{"formula": "LiCuO₂ (lithium copper oxide)", "sg": "P3m1, No. 156", "xc": "DFT (PBEsol)", "volume [Å³ per atom]": 9}
{"formula": "B2 caesium chloride", "xc": "DFT (PBEsol)", "volume [Å³ per atom]": 33, "experimental value": "volume 34.84 Å³/atom (diffraction)"}
{"formula": "Ga₆P₅As", "sg": "Pmm2, No. 25", "case": "+0.8% biaxial strain parallel to (100)", "xc": "PBEsol+D3(BJ)", "volume [Å³ per atom]": 21}
{"formula": "LaTiTaNbO₈", "sg": "P2, No. 3", "xc": "DFT (PBEsol)", "volume [Å³ per atom]": 12}
{"formula": "lanthanum metal (La)", "sg": "Fm-3m, No. 225", "case": "pressure: 8 GPa", "xc": "MACE-MPA-0 (machine-learned potential)", "volume [Å³ per atom]": 30, "experimental value": "La (P63/mmc) at ambient pressure: volume 37.42 Å³/atom (diffraction)"}
{"formula": "HfMoN2", "sg": "P-6m2", "case": "+1.6% uniaxial strain along [1-100]", "xc": "DFT (PBEsol)", "volume [Å³ per atom]": 12}
{"formula": "MgCd₃ZnTe₅ (magnesium cadmium zinc telluride)", "sg": "Cm, No. 8", "case": "-1% biaxial strain parallel to (001)", "xc": "DFT (PBEsol)", "volume [Å³ per atom]": 32}
{"formula": "Ga₄Te₃S", "sg": "Cmmm, No. 65", "xc": "PET-OMAD-S (machine-learned potential)", "volume [Å³ per atom]": 25}
{"formula": "Ge₃SnZr₂O₉", "sg": "Cmmm, No. 65", "case": "pressure: 12 GPa", "xc": "r²SCAN+rVV10", "volume [Å³ per atom]": 13}
{"formula": "Pb2ZrHfO6", "sg": "Fm-3m", "xc": "r2SCAN meta-GGA", "volume [Å³ per atom]": 14}
{"formula": "gallium(III) antimonide (GaSb)", "sg": "I-4m2, No. 119", "case": "-1.5% [110] uniaxial strain", "xc": "LAK", "volume [Å³ per atom]": 25}
{"formula": "TiAl3O6", "sg": "R3", "xc": "MACE-MPA-0 (machine-learned potential)", "volume [Å³ per atom]": 9}